DFT results

AlSbSe3 [Cmc21] by HSE06+D3 -> V/N 26.1 A^3/atom
ZrSnO$_4$ [No. 13] by r²SCANh -> V/N 12.1 A^3/atom
LiAlSi [No. 216] by r2SCAN meta-GGA -> V/N 17.3 A^3/atom; vs experiment: volume = 17.38 Å³/atom (diffraction)
Tb3Ga8 [Immm] by r2SCAN meta-GGA -> V/N 19.9 A^3/atom
Ca$_3$ZnO [No. 221] by r²SCAN+rVV10 -> V/N 21.9 A^3/atom
hcp Co [P63/mmc] by r2SCAN meta-GGA -> V/N 10.6 A^3/atom; vs experiment: volume = 11.07 Å³/atom (diffraction)
LiMgZr [P4/nmm] by r2SCAN meta-GGA -> V/N 21.8 A^3/atom
Pt$_4$Ag$_7$ [No. 8] by DFT (PBEsol) -> V/N 15.9 A^3/atom
Hf$_2$Pd [No. 139] by r2SCAN meta-GGA -> V/N 19.2 A^3/atom; vs experiment: volume = 19.48 Å³/atom (diffraction)
V2RuC [P63/mmc] by r2SCAN meta-GGA -> V/N 11.3 A^3/atom
Na$_2$AlRhO$_4$ [No. 12] by r2SCAN meta-GGA -> V/N 10.1 A^3/atom
ν-DyBO$_3$ [No. 2] by r²SCAN0 -> V/N 10.9 A^3/atom